Simulation summary

DFT (r2SCAN) gives Ti4C2GeSn (space group P-6m2) a mean atomic volume of 14.1 Å³/atom. PBEsol+D3(BJ) gives NaSnP (space group P63mc) a heat of formation of -0.32 eV atom⁻¹. DFT (PBEsol) predicts that MgCdHg3S5 (space group R3m) has a Voigt–Reuss–Hill shear modulus of 16.44 GPa, a Young's modulus (Voigt–Reuss–Hill average) of 45.16 GPa, a second-order elastic constant C11 of 88.80 GPa, a second-order elastic constant C12 of 49.62 GPa and a second-order elastic constant C13 of 42.41 GPa. r2SCAN+rVV10 predicts that chalcopyrite zinc germanium diarsenide (space group I-42d) (at 2 GPa) has a mean atomic volume of 21.7 Å³/atom. In experiments on ZnGeAs2 (I-42d) at ambient pressure, the volume is 22.40 Å³/atom (diffraction). DFT (r2SCAN) predicts that Ta2NbCN2 (space group Ama2) has a bulk resistivity at room temperature of 27.4 uOhm cm. r2SCAN+SOC predicts that Y3ScCu4 (space group P4/mmm) (on the lattice of Y3ScIr4) has a calculated Eg of 0.00 eV. DFT (PBEsol) predicts that RbNaTeCl6 (space group P312) (-3.6% uniaxial strain along [1-100]) has an E_strain of 1.163 meV/atom and a uniaxial stress σ (positive in tension) of -0.304 GPa. vdW-DF3-opt2 gives NbOIBr (space group P1) (remark: doubtful) a CBM effective mass of 0.93 mₑ. DFT (PBEsol) predicts that Sb3GaN2As2 (space group Amm2) has a density of states within about 0.2 eV of the Fermi energy of 0.230 states/eV per atom. SG4 predicts that GaAlN2 (space group P-4m2) (at 10 GPa) has a calculated smallest valence-to-conduction band gap at the same k-point of 2.985 eV. DFT (PBEsol) predicts that TiMoNi2Zn2 (space group P-3m1) has a ρλ perpendicular to the c-axis of 20.81 10⁻¹⁶ Ω m², a (ρλ)_c of 11.77 10⁻¹⁶ Ω m², a Poisson's ratio (Hill) of 0.295, a polycrystalline P-wave velocity of 5.948 km s⁻¹, an isotropic aggregate VS of 3.204 km s⁻¹ and a θD^el of 455.9 K. DFT (PBEsol) gives K2PbBr4 (space group C2/m) a min. optical phonon freq. at Γ (imag. as negative) of 40.76 cm-1, a mean high-frequency relative permittivity of 3.594 and a mean long-wavelength refractive index of 1.896.